Computed values

When TiPtS2Se2 [P-3m1] (on the lattice of TiSnS2Se2) is calculated with rVV10, the elastic constant C44 is 4.78 GPa and the Poisson's ratio (Hill average) is 0.211. We ran mBEEF on Mo$_{2}$ZnO$_{4}$ [Fd$\bar{3}$m] (+1.5% uniaxial strain along [110]) and found that its density of states within about 0.4 eV of the Fermi level is 0.501 states/eV per atom. When Na$_{2}$H$_{4}$GaO$_{4}$Cl [P4/nmm] is calculated with MACE-MPA-0+D3(BJ) (machine-learned potential), the volume is 12.1 Å³ per atom. We ran HSE06 on SnZn$_{4}$Se$_{5}$ [I4/mmm] (at 5 GPa) and found that its density of states within about 0.2 eV of the Fermi level is 0.140 states/eV per atom. When FePt$_{5}$ [P4/mmm] is calculated with MACE-MPA-0 (machine-learned potential), the bulk modulus is 248 GPa. We ran HSE06 on SrSn$_{2}$ [C2/m] and found that its calculated band gap is 0.00 eV. We ran r²SCAN on Ta$_{5}$Hf$_{3}$ [P4/mmm] (on the lattice of Ta5Nb3) and found that its density of states within about 0.2 eV of the Fermi level is 1.359 states/eV per atom. When TaNi6Cd [P4/mmm] is calculated with LAK, the density of states within about 0.2 eV of the Fermi level is 0.879 states/eV per atom. We ran r²SCAN-L on In3Ga4P4As3 [R3m] and found that its calculated band gap is 0.35 eV. When Li6UO6 [R-3m] (+2% biaxial strain in the (0001) plane) is calculated with r²SCAN+D4, the lowest optical phonon at the zone centre (negative if imaginary) is 60.93 cm⁻¹, the mean electronic relative permittivity is 3.033, the long-wavelength refractive index (mean over directions) is 1.742 and the birefringence (extraordinary less ordinary index) is -0.077. We ran rev-vdW-DF2 on TiAgPtAl [I$\bar{4}$m2] (remark: doubtful: it includes the strain energy of another functional's geometry) and found that its formation energy is -0.59 eV per atom. When Ba$_{2}$Y$_{2}$Sn$_{2}$O [I4/mmm] is calculated with LDA, the formation energy is -1.55 eV per atom. We ran r²SCAN+D3(BJ) on C$_{4}$H$_{20}$B$_{4}$Br$_{2}$N$_{2}$O$_{6}$ [P$\bar{1}$] (at 3 GPa) (remark: doubtful) and found that its hole mass (harmonic mean over directions) is 3.869 m_e. We ran SevenNet-0 (machine-learned potential) on rhombohedral LaFeO$_{3}$ [R$\bar{3}$c] (-2% uniaxial strain along [11-20]) (remark: doubtful) and found that its volume is 12.4 Å³ per atom. In experiments on unstrained LaFeO3 (Pnma), the volume is 12.11 Å³/atom (diffraction). When Cs3Ag2I [P4/mmm] is calculated with r²SCAN, the hole mass (harmonic mean over directions) is 0.220 m_e, the shear modulus (Hill average) is 6.33 GPa, the Young's modulus (Hill average) is 15.60 GPa, the elastic constant C11 is 18.12 GPa and the elastic constant C12 is 5.81 GPa. We ran r²SCAN on AgMnInTe$_{3}$ [Cm] (spins parallel) and found that its net magnetic moment is 0.83 μB per atom. We ran rev-vdW-DF2 on BrI [Cmcm] (remark: doubtful: it relaxed to a cell whose proportions differ from the given one's by over 8%) and found that its calculated smallest direct gap is 1.248 eV. We ran PET-OMat-S (machine-learned potential) on Ba$_{4}$Pd$_{4}$Li$_{3}$CuZn$_{4}$ [R3m] and found that its volume is 24.8 Å³ per atom. We ran PBEsol+DMFT on Ru5Ni3 [Im-3m] and found that its largest lasting moment of a d shell in the paramagnet is 0.532 μB, its largest instantaneous moment of a d shell is 1.659 μB and its mass enhancement of the quasiparticles is 1.469. We ran HSE06 on Sc$_{2}$Fe$_{2}$Ge$_{3}$ [Cmcm] (remark: doubtful: it includes the strain energy of another functional's geometry) and found that its formation energy is -0.48 eV per atom. We ran HSE06 on Pb$_{3}$Cd$_{2}$S$_{3}$Te$_{2}$ [R3m] (+3% uniaxial strain along [1-100], other dimensions held) and found that its calculated band gap is 1.25 eV. When Ni$_{8}$N [Fm$\bar{3}$m] (spins alternating (111) planes) is calculated with GGA-PBEsol, the density of states within about 0.2 eV of the Fermi level is 1.510 states/eV per atom, the largest spin moment on one atom is 0.517 μB and the energy relative to the ferromagnetic start is 4.20 meV per Ni atom. We ran GLLB-SC on CuPN$_{2}$ [I$\bar{4}$2d] (+1.6% biaxial strain in the (100) plane) and found that its calculated smallest direct gap is 4.073 eV. When IBr$_{3}$ [P$\bar{1}$] is calculated with vdW-DF-cx (remark: doubtful: it includes the strain energy of another functional's geometry), the formation energy is -0.40 eV per atom. When MgZn$_{8}$ [I4/mmm] is calculated with GGA-PBEsol, the volume is 14.8 Å³ per atom. We ran r²SCAN on Pb$_{2}$TiSiO$_{6}$ [P4/mmm] (remark: doubtful) and found that its mean electron effective mass is 0.66 electron masses. We ran HSE06 on HfFeCo$_{4}$ [F$\bar{4}$3m] and found that its net magnetic moment is 1.49 μB per atom. When zinc-blende GaSb [F-43m] (-2.4% biaxial strain in the (001) plane, other dimensions held) is calculated with LDA (remark: without LO-TO splitting), the highest zone-center phonon frequency is 247 cm⁻¹. Experimentally, unstrained GaSb (zinc blende, F-43m) has a highest zone-centre phonon of 225.6 cm⁻¹ (Raman scattering). When Rb$_{4}$IrO$_{4}$ [C2/m] is calculated with MACE-MPA-0+D3(BJ) (machine-learned potential), the volume is 21.4 Å³ per atom. When CoPt$_{6}$Fe$_{5}$ [Cmmm] (at 2.5 GPa) is calculated with GGA-PBEsol, the lattice constant a is 3.779 Å, the lattice constant b is 11.34 Å, the lattice constant c is 7.392 Å, the density is 15.81 g/cm³, the mean distance to the nearest neighbour is 2.629 Å and the shortest distance from Co to its first shell of neighbours is 2.631 Å. When Pd$_{2}$NiSn [P4/mmm] is calculated with GGA-PBEsol, the elastic constant C33 is 259.1 GPa, the elastic constant C44 is 84.70 GPa, the Poisson's ratio (Hill average) is 0.322, the longitudinal speed of sound in a polycrystal is 5.021 km/s, the transverse speed of sound in a polycrystal is 2.574 km/s and the elastic Debye temperature is 350.5 K. We ran rev-vdW-DF2 on B$_{4}$N$_{2}$PSb [Cm] (-2% biaxial strain in the (100) plane) and found that its density of states within about 0.2 eV of the Fermi level is 0.108 states/eV per atom and its mean in-plane stress, positive in tension is -7.745 GPa.